Computed values

Al8 P3 Sb5 in P3m1, on the lattice of Ga8P3Sb5 by r2SCAN -> calculated bandgap energy 0.44 eV
Ca6 O1 Sc2 in Fm-3m by HISS -> N(E) within ~0.2 eV of E<sub>F</sub> 0.786 states/eV per atom, Hill shear modulus 12.55 GPa, Young's modulus E in the Hill approximation 33.00 GPa, C<sub>11</sub> 35.04 GPa, C<sub>12</sub> 27.10 GPa, C<sub>44</sub> 25.73 GPa
Nb17O47 in P2/m by PBEsol (remark: doubtful) -> E<sub>f</sub> -2.37 eV atom⁻¹
AgGaS2 in P3m1, +1.5% uniaxial strain along [11-20] by PBEsol (remark: doubtful) -> direction-averaged hole mass m<sub>h</sub> (harmonic mean) 0.538 mₑ
Ba1 O3 Sr2 in C2/m by r2SCAN+D4 -> calculated bandgap energy 3.23 eV
Rh1 S1 Sb1 in Pmn2<sub>1</sub>, -1.5% uniaxial strain along [100] by PBEsol -> mean atomic volume 18.6 Å^3/atom
In2CS in I-42d by r2SCAN -> mean atomic volume 20.8 Å^3/atom
K2InH5 in P4/mmm by LDA -> C<sub>33</sub> 72.60 GPa, C<sub>44</sub> 12.95 GPa, Poisson's ratio from the Hill-averaged bulk and shear moduli 0.247, polycrystalline longitudinal sound velocity 3.836 km/s, v<sub>t</sub> (polycrystal) 2.224 km/s, Debye temperature Θ<sub>D</sub> from the average sound velocity 291.1 K
F6 Li1 Rb2 Rh1 in Fm-3m by TASK (remark: doubtful) -> direction-averaged hole mass m<sub>h</sub> (harmonic mean) 7.703 mₑ
Al4 Co5 in I4/mmm, -4.5% biaxial strain in the (001) plane, other dimensions held by LDA -> magnetic moment 0.07 μB per atom
Cu3Fe2Co in Pm, at 6 GPa by r2SCAN -> magnetic moment 1.19 μB per atom
Ag1 Al1 Co3 in R3m by r2SCAN -> theoretical density 8.079 g/cc, average nearest-neighbor distance 2.497 angstrom, cell parameter a 2.657 angstrom, c 31.43 angstrom, average distance from the Al site to its 12 nearest neighbors 2.588 angstrom
NbW2Pt2Al4 in C222, at 2 GPa by HSE06 -> calculated bandgap energy 0.00 eV
As2 Nb1 in C2/m, started as C2 by MS2 -> calculated bandgap energy 0.00 eV [experimental value: band gap = 0 eV (a metal, no gap)]
Al2SeS in P-6m2 by PET-OMAD-S+D3(BJ) (machine-learned potential) -> mean atomic volume 21.9 Å^3/atom
AlB2-type CrB2 in P6/mmm, +2% biaxial strain in the (0001) plane by PBEsol -> cell parameter a 3.012 angstrom, c 2.840 angstrom, theoretical density 5.479 g/cc, average nearest-neighbor distance 1.908 angstrom, smallest first-neighbour distance of chromium 2.245 angstrom, distance from Cr to its farthest first-shell neighbor 2.245 angstrom [experimental value: unstrained CrB2 (P6/mmm): density = 5.15 g/cm³; unstrained CrB2 (θ, AlB2 type, P6/mmm): a = 2.969, c = 3.066 Å]